Q: What does r2SCAN+rVV10 give for rhombohedral ordered Bi2Te2.5S0.5 (space group R-3m, No. 166)?
A: The Wulff-averaged surface energy is 0.28 J/m², the percentage of total facet area from the dominant form in the equilibrium morphology is 53 %, the flatness of the Wulff construction is 2.86, the elongation of the crystal's equilibrium form is 1 and the formation energy at a particle size of 5 nm is -0.209 eV per atom.

Task: estimate the the Hubbard-I limit (on PBEsol, with multiplets scaled to measurement) result for orthorhombic K2HoF5 (space group Pnma, No. 62).
Answer: valence state of the f-block ion (Hubbard-I limit) 3 and energy to transfer an electron from the valence band to the f shell (Hubbard-I) 7.7 eV

Task: estimate the PET-MAD, in a cluster expansion on structures that the potential relaxed and DFT didn't result for MgBeSe2 (space group I-42d) (pair: Be Mg).
Answer: order–disorder transition temperature from an MLIP-based cluster expansion 700 K, temperature of complete disorder from a cluster expansion fitted to a machine-learned potential 730 K, cluster-expansion antisite content at 1000 K based on a machine-learning force field 49.9 % and chemical ordering energy from a cluster expansion fitted to a machine-learning potential 21 meV atom⁻¹

Task: estimate the the study of doping limits (r2SCAN, against HSE06's band edges) result for trigonal BaMg5As4 (space group P-3m1, No. 164).
Answer: E_C − E_F at the n-type doping limit -0.32 eV, p-type doping limit above the VBM -0.19 eV and min(n-type doping limit below CBM, p-type doping limit above VBM) -0.32 eV

Task: estimate the a fit to the RPA's screening (on r2SCAN's bands) result for orthorhombic CdZn2S3 (space group Cmc21, No. 36).
Answer: inverse screening length μ 1.27 Å⁻¹

Q: What does r²SCAN give for the (21-30) surface of Er3GeN2 (space group P63/mmc)?
A: The work function Φ is 2.61 eV.

Q: What does the study of adsorption in HSE06 (starting from r2SCAN+rVV10's structures) give for the (110) cubic TaRuSb surface (space group F-43m, No. 216)?
A: The HSE06 ΔE_ads(H) is -0.85 eV.

Q: What does r2SCAN+rVV10 give for tetragonal YMnSi (space group P4/nmm, No. 129)?
A: The largest atom-resolved magnetic moment is 3.56 Bohr magnetons, the magnetisation μ_0M is 0.00 T, the Fermi-level spin polarization magnitude is 0.00 % and the energy gain of the FM state over the most stable alternative spin configuration is -173 meV per magnetic atom.

Q: What does HSEsol give for cubic Cs16Ag8LaSc7Br48 (space group Fm-3m, No. 225)?
A: The total magnetic moment per atom is 0.00 Bohr magnetons per atom.

Task: estimate the r²SCAN result for tetragonal SrMn2P2 (space group I4/mmm, No. 139).
Answer: volume 19.8 A^3/atom

Task: estimate the r2SCAN+rVV10 result for AgZn3InS5 (space group P1).
Answer: D_calc 4.52 g/cm^3, ΔE vs. competing phases 14 meV atom⁻¹ and cohesion energy 3.40 eV per atom

Task: estimate the r2SCAN+rVV10 result for carlfriesite (CaTe3O8).
Answer: D_calc 5.79 g/cm^3, ΔE vs. competing phases -39 meV atom⁻¹ and cohesion energy 4.32 eV per atom
In the lab, it shows a density of 5.699 g/cm³ (carlfriesite, calculated from cell, X-ray).

Q: What does HSE06 with spin-orbit coupling give for orthorhombic ScAsTe (space group Pnma, No. 62)?
A: The minimum direct gap minus fundamental gap from HSE06 with spin-orbit coupling is 0.07 eV and the SOC-induced band gap narrowing (HSE06) is 0.04 eV.

Q: What does band alignment in G0W0 (on r2SCAN's bands) give for the (010) monoclinic NaBiSeS surface (space group C2/m, No. 12)?
A: The quasiparticle ionisation energy (IE) from G_0W_0 is 5.32 eV and the depth of the G0W0 conduction band minimum below the vacuum level at the most stable surface is 4.03 eV.

Q: What does r²SCAN give for the (001) monoclinic Ba3BiRu2O9 surface (space group C2/c, No. 15)?
A: The ionisation energy is 3.31 eV.

Task: estimate the r²SCAN result for rhombohedral Bi15Sc16RuO48 (space group R3, No. 146) (remark: the magnetic order is undecided).
Answer: total magnetic moment per atom 0.06 Bohr magnetons per atom

Q: What does r²SCAN give for rhombohedral Na2Ca3Cl8 (space group R-3m, No. 166)?
A: The bulk modulus B_0 is 20 GPa.

Task: estimate the HSE result for Mg2HgSe3 (space group Cc).
Answer: calculated smallest direct gap 2.20 eV

Q: What does HSE give for Mg3TiO2(BO3)2 (space group Pmc21)?
A: The calculated smallest direct gap is 4.15 eV.

Q: What does r²SCAN give for α-MoB2 (space group P6/mmm)?
A: The modulus of elasticity in shear is 172 GPa and the Young's modulus is 435 GPa.
In experiments on MoB2 (phase not stated), the Young's modulus is 569 GPa.

Q: What does r²SCAN give for the (1-11) triclinic Y16Al15MoO48 surface (space group P-1, No. 2)?
A: The surface energy per unit area is 1.65 J/m².

Task: estimate the HSEsol result for triclinic Cs4Sc4AsP7S28 (space group P1, No. 1).
Answer: ΔE_f -0.96 eV per atom

Q: What does r²SCAN give for tetragonal LaRh2Ge2 (space group I4/mmm, No. 139)?
A: The volume is 18.7 A^3/atom.

Q: What does r2SCAN+rVV10 give for a neutral vacant B site (VB) in orthorhombic (NF4)(BF4) (space group Pbcm, No. 57) (B-rich chemical potentials)?
A: The E_f is 13.98 eV.